formula, symmetry, system, theory, remark, calculated smallest direct gap [eV], experiment
2H-AlP, -, +2.25% shear strain between [11-20] and [0001], GW (G0W0 from LDA), -, 3.194, unstrained AlP (F-43m): smallest direct gap = 3.56 eV (300 K)
ordered Hf0.5Zr0.5SnO4, #6, -, DFT (r2SCAN), -, 3.290, -
Al1 N3 Sc2, #71, -, RPBE, -, 1.702, -
Na6S5O, P31m, -, DFT (PBE), -, 1.309, -
ordered AlP0.5As0.5, #156, "+3.6% biaxial strain in the (0001) plane, other dimensions held", GW (G0W0 from LDA), -, 1.795, -
Ge1 O6 Si2, #21, +1% biaxial strain in the (001) plane, HSE06@PBE, -, 6.775, -
ordered Cd0.5Mg0.5Al2O4, #216, -, DFT (PBE), -, 3.498, -
ordered Ba0.5Sr0.5TiO3, #123, +1.5% uniaxial strain along [001], GLLB-SC, -, 3.893, "Ba0.5Sr0.5TiO3 (alloy, Pm-3m): smallest direct gap = 3.96 eV (film, optical transmittance)"
CsPbClBr2, P4/mmm, at 2 GPa, DFT (PBEsol), -, 1.379, "CsPbClBr2 (alloy, Pnma) at ambient pressure: band gap = 2.59 eV"
HfTiO4, Cmmm, -, hybrid DFT (HSE06), -, 3.866, -
In3 N8 Sc4 Y1, #6, -1% biaxial strain in the (001) plane, DFT (PBEsol), -, 1.097, -
monoclinic NaOH, -, -, HSE06@PBE, -, 4.858, -
ordered Sc0.8Al0.1In0.1N, #10, +3% biaxial strain in the (001) plane, hybrid DFT (HSE06), "doubtful: the step to a band edge, which was taken from another method's bands, may not hold here", 1.317, -
Mo1 S4 Ti1, #187, -, GFN1-xTB (tight binding), doubtful: it relaxed to a cell whose proportions differ from the given one's by over 8%, 0.462, -
rutile SnO2, -, -, DFT (PBEsol), -, 0.577, "band gap = 3.7 eV (rutile, 0 K)"
Ge1 O6 Pb1 Zr1, #3, -, DFT (PBEsol), -, 2.226, -
Ag1 Ba1 Ge1 Li1 Se4, #82, +3% uniaxial strain along [001], HSE06@PBE, -, 1.569, -
ordered Hf0.25Zr0.75O2, #1, +3% uniaxial strain along [001], HSE06@PBE, -, 5.782, -
InAl2GaS6, R3, +3.6% biaxial strain in the (11-20) plane, HSE06@PBE, -, 2.363, -
As1 Br6 Cs2 Cu1, #225, -, hybrid DFT (HSE06), -, 2.282, -
MgScGaO4, R3m, -0.5% uniaxial strain along [0001], DFT (PBE), -, 3.363, -
Ca1 O6 Sn1 Sr1 Zr1, #216, -, r²SCAN+rVV10, -, 4.747, -
ZB InP, -, -1% biaxial strain in the (001) plane, GW (G0W0 from PBE), -, 0.916, unstrained InP (F-43m): band gap = 1.42 eV
Ge2 H2 O3, #148, +1.5% shear strain between [11-20] and [1-100], HSE06@PBE, -, 6.375, -
Ca2 Cl2 O2 Zn1, #139, at 10 GPa, DFT (r2SCAN), -, 3.656, -
Bi3AsO7, P-1, +1% biaxial strain in the (001) plane, r²SCAN+rVV10, -, 2.568, -
Ba2 In1 Nb1 O6, #123, -, GW (G0W0 from PBEsol), -, 3.035, -
elpasolite Cs2LiLaBr6, #225, -, RPBE, -, 3.663, -
ordered Mg0.5Zn0.5O, #160, -, DFT (PBEsol), -, 1.398, "Mg0.5Zn0.5O (alloy, P63mc): band gap = 4.5 eV (film)"
Al1 Ga3 In2 N6, #8, +0.5% uniaxial strain along [100], HSE06@PBE, -, 2.039, -
cinnabar HgTe, -, -, HSE06@PBE, -, 1.303, "HgTe (zincblende, F-43m): band gap = 0.0 eV (298 K, zero-gap, direct)"
anhydrite (CaSO4), Cmcm, -, DFT-LDA, -, 6.494, -